First-principles data

Au2CuSn (P4/mmm) by PBEsol => cell volume per atom 17.0 Å3/atom
KCoSe2 (R3m) by mBEEF => cell volume per atom 21.4 Å3/atom
GeHfO3 (R3m) by LDA => cell volume per atom 13.5 Å3/atom
ScAuGe (P63mc), +0.5% uniaxial strain along [11-20] by r²SCAN => cell volume per atom 18.7 Å3/atom [experimental value: unstrained ScAuGe (P63mc): volume = 18.34 Å³/atom (diffraction)]
Bi4As2SeS3 (Cm) by PBEsol0 => cell volume per atom 25.4 Å3/atom
TaFeIrAl (F-43m) by PET-OMat-S (machine-learned potential) => cell volume per atom 14.4 Å3/atom
Rh3Cu6In2Sn (C2/m) by HSE06 => cell volume per atom 14.4 Å3/atom
Nb5Ni (Cmmm) by r2SCAN+rVV10 => cell volume per atom 16.6 Å3/atom [experimental value: Nb5Ni (Fd-3m): volume = 16.44 Å³/atom (diffraction)]
CdPb3S3Se (Pmmm) by HSEsol => cell volume per atom 24.8 Å3/atom
Rh3PtAl4 (Pmmm) by LDA => cell volume per atom 13.2 Å3/atom
TaV2MoP4 (Pmm2) by LDA => cell volume per atom 13.7 Å3/atom
In3AlAs4 (Pmm2) by MACE-MPA-0 (machine-learned potential) => cell volume per atom 27.9 Å3/atom
SiSe2 (I-42d), +3.6% equibiaxial strain in (001) by OFR2 => cell volume per atom 26.4 Å3/atom [experimental value: unstrained SiSe2 (Ibam): volume = 28.28 Å³/atom (diffraction)]
SiGe9 (I-4m2), uniaxial strain ∥ [110]: +1.6% by r2SCAN0 => cell volume per atom 22.3 Å3/atom
CuAl2Si (P6_3/mmc) by PBEsol => cell volume per atom 15.2 Å3/atom
CdZnS2 (R3m), uniaxial strain ∥ [0001]: -1.6% by AM05 => cell volume per atom 21.8 Å3/atom
YScCd (I4mm) by SevenNet-l3i5 (machine-learned potential) => cell volume per atom 25.5 Å3/atom
hcp Ru (P63/mmc) by LDA => cell volume per atom 13.1 Å3/atom [experimental value: volume = 13.57 Å³/atom (diffraction)]
Mg2Cd3SSe4 (R3m), -0.75% equibiaxial strain in (0001) by r²SCAN => cell volume per atom 26.8 Å3/atom
InGa3NSb3 (P3m1) by HISS => cell volume per atom 25.3 Å3/atom
Te5Se3O16 (Pm) by rVV10 => cell volume per atom 15.8 Å3/atom
BeO (P4_2/mnm), uniaxial strain ∥ [001]: -1% by Tersoff (force field) => cell volume per atom 7.9 Å3/atom [experimental value: unstrained BeO (P42/mnm): volume = 6.97 Å³/atom (diffraction)]
BaGeP2Se8 (C2/m) by vdW-DF-cx => cell volume per atom 25.1 Å3/atom
ZrCu2Cd (Fm-3m) by PBEsol => cell volume per atom 15.7 Å3/atom
Sc2SnAs (R-3m) by PBEsol => cell volume per atom 21.9 Å3/atom
Cd3Hg2Zn3S8 (P3m1), at a pressure of 3 GPa by LDA => cell volume per atom 21.6 Å3/atom
Pb4HgSTe4 (R-3m) by PBEsol => cell volume per atom 30.5 Å3/atom
Rb2MnCl4 (I4/mmm) by MACE-MPA-0 (machine-learned potential) => cell volume per atom 30.5 Å3/atom [experimental value: volume = 29.40 Å³/atom (diffraction)]
Ba3SrNb2O9 (P-3m1), -3% equibiaxial strain in (10-10) by HSE06 => cell volume per atom 15.1 Å3/atom [experimental value: unstrained Ba3SrNb2O9 (P63/mmc): volume = 16.33 Å³/atom (diffraction)]
LaRu2Si2N (I4/mmm) by HISS+SOC => cell volume per atom 15.7 Å3/atom
Sr4Mg2Sb3As (Cm) by PBEsol => cell volume per atom 31.9 Å3/atom
MgBePb2As4 (I-4) by PET-OMAD-S (machine-learned potential) => cell volume per atom 25.7 Å3/atom